DFT results

Within PBEsol, CaNb2O6 (space group Pbcn) is found to have a cell volume per atom of 12.4 Å³/atom. As measured, it has a volume of 12.41 Å³/atom (diffraction).

Within PBE, CrF2 (space group P2_1/c) is found to have a cell volume per atom of 13.9 Å³/atom. Measurements on CrF2 (P21/c) find a volume of 12.96 Å³/atom (diffraction).

Within PBE0, LuNiSi3 (space group Cmmm) is found to have a cell volume per atom of 15.6 Å³/atom.

Within LAK, tetragonal TlS (space group I4/mcm) is found to have a cell volume per atom of 28.8 Å³/atom. Experiment gives it a volume of 25.76 Å³/atom (diffraction).